zirconium(III) nitride (ZrN) [P63/mmc]; PBE (remark: doubtful: it includes the strain energy of another functional's geometry); ΔH_f -1.48 eV/atom; vs experiment: ZrN (Fm-3m): formation enthalpy -365.3 kJ/mol (298.15 K)
ZrSn3Se8 [P-3m1], free-standing 2D crystal, 1 layer; LAK (remark: doubtful: it includes the strain energy of another functional's geometry); ΔH_f -0.54 eV/atom
BiSb3Se2Te4 [Cm]; PET-OMAD-S+D3(BJ) (machine-learned potential); ΔH_f -0.18 eV/atom
IrCoNiAl3 [P4mm]; PBE (remark: doubtful: it includes the strain energy of another functional's geometry); ΔH_f -0.69 eV/atom
Sn2Si3Ge5 [Imm2]; PET-OMAD-S (machine-learned potential); ΔH_f 0.05 eV/atom
FeSi-type rhodium monogermanide; PBE (remark: doubtful: it includes the strain energy of another functional's geometry); ΔH_f -0.32 eV/atom; vs experiment: RhGe (Pnma): formation enthalpy -110 kJ/mol (by direct synthesis calorimetry)
K4HgAsP [R3m]; PET-MAD-S 1.6 (machine-learned potential); ΔH_f -0.54 eV/atom
MgZnTe2 [Pmn21]; PW91; ΔH_f -0.63 eV/atom
ZrTi2SnS8 [P2], free-standing 2D crystal, 1 layer; PET-OMat-S (machine-learned potential) (remark: doubtful: it includes the strain energy of another functional's geometry); ΔH_f -1.08 eV/atom
Ga4AlP4As [Cm]; LDA (remark: doubtful: it includes the strain energy of another functional's geometry); ΔH_f -0.41 eV/atom
GaAl2N3 [Cm]; MACE-MPA-0 (machine-learned potential); ΔH_f -1.15 eV/atom
Zr2NbMoC4 [C2/m]; r2SCAN (remark: doubtful: it includes the strain energy of another functional's geometry); ΔH_f -0.72 eV/atom